DFT results

When ordered Sc0.5Ga0.5N (space group R-3m) is calculated with DFT (PBE), the ε(0) is 53.0.

When Ti7Cu3Al4 (space group P4mm) (-3% biaxial strain in the (001) plane, other dimensions held) is calculated with EAM (force field), the energy difference ΔE with respect to the unstrained lattice is 19.76 meV per atom and the ⟨σ∥⟩ (tension positive) is -7.184 GPa.

In experiments on CSi (3C, F-43m), the Debye temperature is 1200 K (300 K). In experiments on CSi (phase not stated), the transverse speed of sound is 7.8 km/s (ceramic, armour-grade tile, density 3.154 g/cm3, ultrasonic). In experiments on CSi (α, P63mc), the longitudinal speed of sound is 12200 m/s, or 12.2 km/s (ceramic). We ran rev-vdW-DF2 on wurtzite CSi (started as wurtzite) and found that its speed of sound (longitudinal, polycrystalline) is 12.06 km s⁻¹, its polycrystalline shear wave velocity is 7.639 km s⁻¹ and its Debye temperature derived from elastic moduli is 1144 K.

We ran r2SCAN meta-GGA on CoNi2Si6 (space group I4/mmm) (+1% biaxial strain in the (110) plane, other dimensions held) and found that its calculated Eg is 0.00 eV.

When Mg2ZrTiO6 (space group I4/m) is calculated with DFT (PBEsol), the electron effective mass is 0.35 m_e.

When Hg2STe (space group P63mc) is calculated with HSE06 hybrid DFT, the calculated Eg is 0.00 eV.

When GeZn2 (space group Fd-3m) is calculated with DFT (PBEsol), the compression modulus is 81 GPa.

We ran DFT (PBEsol) on Ni3Zr (space group Pm-3m) and found that its speed of sound (longitudinal, polycrystalline) is 5.722 km s⁻¹, its polycrystalline shear wave velocity is 2.864 km s⁻¹ and its Debye temperature derived from elastic moduli is 410.8 K.

We ran revTPSS on As5Ta3 (space group Pmmm) and found that its mean atomic volume is 16.7 A^3/atom.

Experiment gives unstrained Ba2CaO6W (I4/m) a band gap of 3.6 eV (powder, diffuse reflectance). When Ba2CaO6W (space group I4/m) (-4.5% biaxial strain in the (110) plane) is calculated with DFT-LDA, the calculated direct gap Eg,dir is 2.870 eV.

When ordered K0.4Na0.6Br (space group I4/mmm) is calculated with r2SCAN meta-GGA, the lowest zone-center optical phonon frequency (negative if imaginary) is 29.15 cm⁻¹, the mean electronic dielectric constant ε∞ is 2.588, the long-wavelength index of refraction (isotropic average) is 1.609 and the birefringence n∥ − n⊥ relative to the optic axis is -0.006.

Experiment gives Ti (P63/mmc) a volume of 17.66 Å³/atom (diffraction). We ran r2SCAN meta-GGA on Ti (space group P6/mmm) and found that its mean atomic volume is 17.0 A^3/atom.